{"formula": "Mg3Co2Ga7", "sg": "C2/c", "xc": "r²SCAN", "calculated density [g cm⁻³]": 5.79, "formation energy with respect to competing phases [meV atom⁻¹]": 0, "E_coh [eV per atom]": 3.08, "DOS(EF) [per eV per atom]": 0.39}
{"formula": "ZnTaN2", "sg": "P3m1", "xc": "r²SCAN", "ΔEf [eV per atom]": -0.64}
{"formula": "YAu2", "sg": "I4/mmm", "xc": "r²SCAN", "ΔEf [eV per atom]": -0.92, "observed": "formation enthalpy = -253.8 kJ/mol (high-temperature direct synthesis calorimetry)"}
{"formula": "(101) TbNi2P surface", "sg": "Pnma", "case": "non-spin-polarized", "xc": "r²SCAN", "workfunction [eV]": 2.61}
{"formula": "(101) TaW2Co2NiB3 surface", "sg": "Pnma", "case": "non-spin-polarized", "xc": "r²SCAN", "workfunction [eV]": 4.89}
{"formula": "(011) La3Ru surface", "sg": "Pnma", "xc": "r²SCAN", "E_surf [J m⁻²]": 0.71}
{"formula": "(10-11) ZnZr4N3 surface", "sg": "P63/mmc", "xc": "r²SCAN", "E_surf [J m⁻²]": 1.89}
{"formula": "BeWO4N2", "sg": "P63mc", "xc": "r2SCAN+rVV10", "volume per atom [Å3/atom]": 14.9}